{"formula": "ZrNb₂Mo", "sg": "P4/mmm, no. 123", "xc": "PET-OMat-S (machine-learned potential)", "mean atomic volume [A^3/atom]": 18.8}
{"formula": "GaSeH", "sg": "P1", "xc": "PBEsol+D3", "lowest Γ-point phonon frequency excluding acoustic modes (imaginary reported as negative) [1/cm]": -56.46}
{"formula": "SrVNiAs₂", "sg": "I4̄m2, no. 119", "xc": "r²SCAN", "heat of formation [eV atom⁻¹]": -0.85}
{"formula": "Cu₂TlInSe₄", "sg": "I4̄, no. 82", "xc": "PET-OMAD-S (machine-learned potential)", "bulk modulus B0 [GPa]": 57}
{"formula": "Zr₂MoAu", "sg": "Fm3̄m, no. 225", "xc": "PBEsol", "DOS near EF (about ±0.2 eV) [states/eV per atom]": 0.787, "⟨vF⟩ [10⁵ m/s]": 4.060}
{"formula": "ordered HfSn₀.₅Si₀.₅O₄", "sg": "Cmm2, no. 35", "xc": "HSE06+BSE", "binding energy Eb of the lowest-energy direct exciton [eV]": 0.585, "n_BSE(589 nm)": 2.035}
{"formula": "K₆O₂Se", "sg": "P3̄1m, no. 162", "xc": "HSE06", "calculated smallest valence-to-conduction band gap at the same k-point [eV]": 1.935}
{"formula": "BaSrTa2N2Se4", "sg": "I4mm", "xc": "r²SCAN", "heat of formation [eV atom⁻¹]": -1.29}
{"formula": "Li₂O", "sg": "P4₂/mnm, no. 136", "xc": "LDA", "calculated energy gap [eV]": 3.48, "expt.": "Li2O (Fm-3m): band gap 8.0 eV"}
{"formula": "YInF4", "sg": "C2/c", "xc": "DD-RSH-CAM", "calculated energy gap [eV]": 4.91}
{"formula": "Ti₃AlB₄", "sg": "Pmmm, no. 47", "xc": "LDA", "remark": "doubtful: it includes the strain energy of another functional's geometry", "heat of formation [eV atom⁻¹]": -0.91}
{"formula": "GaAl₂N₃", "sg": "P3m1, no. 156", "case": "P = 3 GPa", "xc": "r²SCAN", "lowest Γ-point phonon frequency excluding acoustic modes (imaginary reported as negative) [1/cm]": 149.5, "lattice thermal conductivity at 300 K, averaged over x, y and z [W/m-K]": 153.5, "lattice thermal conductivity perpendicular to the c axis at 300 K [W/m-K]": 183.8, "κL,c(300 K) [W/m-K]": 92.98, "average κL at 300 K (isotopically pure) [W/m-K]": 163.1}
{"formula": "bulk Janus 3R-MoSSe", "case": "+0.75% biaxial strain parallel to (0001)", "xc": "rev-vdW-DF2", "mean atomic volume [A^3/atom]": 19.3}
{"formula": "GeBiSe3", "sg": "R-3", "xc": "r2SCAN+rVV10", "remark": "doubtful: it includes the strain energy of another functional's geometry", "heat of formation [eV atom⁻¹]": -0.38}
{"formula": "ordered Ba₀.₈Sr₀.₂Te", "sg": "I4/mmm, no. 139", "xc": "PBEsol", "remark": "without LO-TO splitting", "highest optical phonon frequency at Γ [1/cm]": 130}
{"formula": "In₈SnPb", "sg": "C2/m, no. 12", "case": "ε_biax = -2.4% in the (010) plane, all other strains zero", "xc": "vdW-DF", "DOS near EF (about ±0.2 eV) [states/eV per atom]": 0.419}